PW91 gives Cd1 Mg2 Te4 Zn1 [P3m1] an electron band mass of 0.12 mₑ. PBE+D3(BJ) predicts that CsCl-type lithium auride [Pm3̄m] (strained +4.5% in shear between [001] and [110]) (remark: doubtful) has a Fermi-surface average of v_F of 8.575 10⁵ m/s. PET-OMAD-S (machine-learned potential) predicts that Br2 Ge1 I1 Rb1 [P4/mmm] has a shear modulus (VRH average) of 12.28 GPa, a VRH-averaged elastic modulus E of 31.35 GPa, an elastic stiffness constant C11 of 53.95 GPa, an elastic stiffness constant C12 of 9.97 GPa, an elastic stiffness constant C13 of 7.45 GPa and an elastic stiffness constant C33 of 52.53 GPa. MACE-MPA-0 (machine-learned potential) gives N2 Ta1 W1 [Cm] ((001)-plane biaxial strain: -1.6%) an energy difference ΔE with respect to the unstrained lattice of 4.879 meV/atom and a direction-averaged in-plane stress σ_ip (positive for tension) of -4.103 GPa. optB88-vdW predicts that O6 Ru1 Sr2 Zr1 [I4/m] (uniaxial [001] strain of +2.4%) has a total magnetic moment per atom of 0.2 μ_B/atom. Measurements on unstrained Cu2HgGeS4 (I-42m) find a volume of 19.84 Å³/atom (diffraction). r2SCAN meta-GGA predicts that stannite Cu₂HgGeS₄ ((001)-plane biaxial strain: +2.25%) has an average volume per atom of 20 Å3/atom. Experimentally, unstrained Al1 Mo4 S8 (F-43m) has a volume of 17.65 Å³/atom (diffraction). MACE-MPA-0 (machine-learned potential) gives Al1 Mo4 S8 [F4̄3m] ((001)-plane biaxial strain: -0.75%) an average volume per atom of 18 Å3/atom. HSE06@PBE gives Li1 P1 S3 [C2/m] (uniaxial [010] strain of +1%) a calculated band gap of 2.9 eV. r2SCAN meta-GGA predicts that Mo4SSeTe6 [Pm] (+0.75% uniaxial strain along [010]) has a reciprocal of the direction-averaged inverse hole effective mass of 1.663 mₑ. DFT (PBEsol) gives Cd2 Hf1 O6 Ti1 [R3] ((0001)-plane biaxial strain: +1%) an ε_zz (z normal to the (0001) plane) of -1.139 %. DFT (PBEsol) gives Ni5 Pt1 Si3 [Amm2] ((001)-plane biaxial strain: -2.4%) (remark: doubtful) a unit cell dimension a of 2.993 angstrom, a unit-cell edge length b of 10.48 angstrom, a lattice parameter c of 6.529 angstrom and a longest Pt bond length in the first coordination shell of 2.420 angstrom. DFT (PBEsol) predicts that Fe2 Mn1 Ni9 [P3̄m1] ((0001)-plane biaxial strain: -0.75%) has an average volume per atom of 11 Å3/atom. DFT-LDA gives Mn1 O6 Sr2 Ti1 [P4/mmm] (fixed Ca₂TiMnO₆ cell) a total magnetic moment per atom of 0.3 μ_B/atom. Measurements on unstrained CuInSe2 (I-42d) find a volume of 24.26 Å³/atom (diffraction). DFT (PBE) predicts that CuAu-ordered copper indium selenide (uniaxial [001] strain of +1%) has an average volume per atom of 25 Å3/atom. DFT (PBE) predicts that Nb1 W1 [Cmmm] (remark: without LO-TO splitting) has a highest Γ-point phonon frequency of 225 cm⁻¹. PBE+U gives Co3 Mn1 O7 Si1 [P6₃] a calculated lowest unoccupied minus highest occupied band energy on the Brillouin-zone sampling grid (can exceed the band gap, 0 if smaller than 0.1 eV) of 1.75 eV.